Calculated properties

compound, symmetry, case, theory, remark, result, measured
hexagonal Al3BC, "P6_3cm, hexagonal", -, r2SCAN, -, density 2.86 g/cm³; energy above competing phases -77 meV/atom; cohesive energy 5.11 eV/atom, -
tetragonal LiBaAgSnS4, "I-4, tetragonal", face: (0 0 1), r²SCAN+rVV10, -, mean surface energy of the equilibrium shape 0.60 J/m²; share of the equilibrium shape on its main form of face 36 %; flatness of the equilibrium shape 1; elongation of the equilibrium shape 1.12; sphericity of the equilibrium shape 0.93; formation energy of a 5 nm particle -1.080 eV per atom, -
monoclinic Sr3TeO6, "P2_1/c, monoclinic", -, HSE06, -, formation energy -2.4 eV/atom, -
monoclinic Na3Bi2O6 (sodium bismuth oxide), "P2/c, monoclinic", -, HSE06, -, theoretical least direct gap 0.60 eV, -
monoclinic SrBiO3 (strontium bismuth oxide), "P2_1/c, monoclinic", -, PBEsol, -, bulk modulus 118 GPa, -
orthorhombic ZrPt5Al intermetallic, "Cmmm, orthorhombic", -, r2SCAN, -, density 16.63 g/cm³; energy above competing phases 46 meV/atom; cohesive energy 6.36 eV/atom; states at Fermi level 0.27 per eV per atom, -
tetragonal NaBa2Sr2SiS4, "P-4, tetragonal", -, r2SCAN, -, theoretical band gap 1.1 eV, -
orthorhombic Ga4As2O9, "Pbam, orthorhombic", -, r2SCAN, -, shear modulus 59 GPa; Young's modulus 150 GPa, -
triclinic Cs6InGaNb8W8O48, "P1, triclinic", -, r²SCAN+U, -, shear modulus 49 GPa; Young's modulus 125 GPa, -
Lu5Ag2Sb, I4/mcm, (001) surface, r²SCAN+rVV10, -, surface energy 1.2 J/m2, -
orthorhombic KYGeS3, "Pnma, orthorhombic", -, r²SCAN+rVV10, -, formation energy -1.5 eV/atom, -
monoclinic Co2Zn intermetallic, "P2_1/m, monoclinic", -, r2SCAN, -, density 8.75 g/cm³; cohesive energy 3.60 eV/atom; states at Fermi level 0.647 per eV per atom, -
Ag16PdTa15O47F, P1, -, r²SCANh, -, formation energy -2.1 eV/atom, -
trigonal Cs2NaGdHF5(11-20), "P3m1, trigonal", -, r2SCAN, -, surface energy 0.4 J/m2, -
M-Nb2O5, -, -, HSE06, -, theoretical least direct gap 3.29 eV, "Nb2O5 (orthorhombic, Pbam): band gap = 3.5 eV"
orthorhombic TiSi (titanium silicide), "Cmcm, orthorhombic", (101) facet, r2SCAN, -, surface energy 1.6 J/m2, -
κ-Al2O3, -, -, HSE06, -, theoretical least direct gap 7.04 eV; density 3.78 g/cm³; energy above competing phases 25 meV/atom, "density = 3.72 g/cm³ (κ); Al2O3 (α, R-3c): band gap = 8.8 eV (direct)"
tetragonal Ca3YRu4Ge2Si2, "P4mm, tetragonal", -, r2SCAN, -, net magnetic moment 0.0 μB/atom, -
tetragonal LiGeBO4, "I-4, tetragonal", -, r2SCAN, -, shear modulus 63 GPa; Young's modulus 156 GPa, -
orthorhombic Ba3O2Te, "Cmcm, orthorhombic", -, r²SCAN+rVV10, -, density 5.36 g/cm³; energy above competing phases 52 meV/atom; cohesive energy 5.03 eV/atom, -
rhombohedral Cd2TeSe, "R3m, rhombohedral", -, DD-r²SCANH with spin-orbit coupling, -, excess of the least direct gap over the band gap by DD-r2SCANH 0.00 eV, -
tetragonal Ir2Au2Be3 intermetallic, "I4/mmm, tetragonal", -, r2SCAN, -, shear modulus 70 GPa; Young's modulus 188 GPa, -
YAgBr4, Cmmm, -, HSEsol, -, theoretical band gap 3.2 eV, -
orthorhombic CoWTe4 (cobalt tungsten telluride), "Pmn2_1, orthorhombic", -, r2SCAN, -, shear modulus 16 GPa; Young's modulus 41 GPa, -
tetragonal Mo5SiAs2, "I4/mcm, tetragonal", -, r2SCAN, -, bulk modulus 233 GPa, -
hexagonal UAuSn intermetallic, "P6_3mc, hexagonal", -, r2SCAN, -, density 12.45 g/cm³; energy above competing phases -78 meV/atom; cohesive energy 4.53 eV/atom; states at Fermi level 0.20 per eV per atom, -
tetragonal Ag2CuSbS4, "I-42m, tetragonal", -, r2SCAN, -, net magnetic moment 0.0 μB/atom, -
tetragonal Ge3Si, "P-4m2, tetragonal", -, r²SCAN+rVV10, -, volume 22 Å³/atom, -
hexagonal NaCuTe (sodium copper telluride), "P6_3/mmc, hexagonal", -, r2SCAN, -, formation energy -0.6 eV/atom, -
Sr5Ta4O15, P-3c1, -, HSE06, -, theoretical least direct gap 4.95 eV, "Sr5Ta4O15 (P-3m1): band gap = 4.51 eV (powder, optical absorption)"
tetragonal Ca15Eu(O2)16, "I4/mmm, tetragonal", -, r2SCAN, the magnetic order is undecided, largest atomic moment 6.65 μB; magnetisation 0.14 T; lead of parallel spins over the best other order 0.0 meV per magnetic atom, -
monoclinic Ca8Mg5Fe2Si16O48, "C2, monoclinic", -, r²SCAN+U, -, shear modulus 68 GPa; Young's modulus 170 GPa, -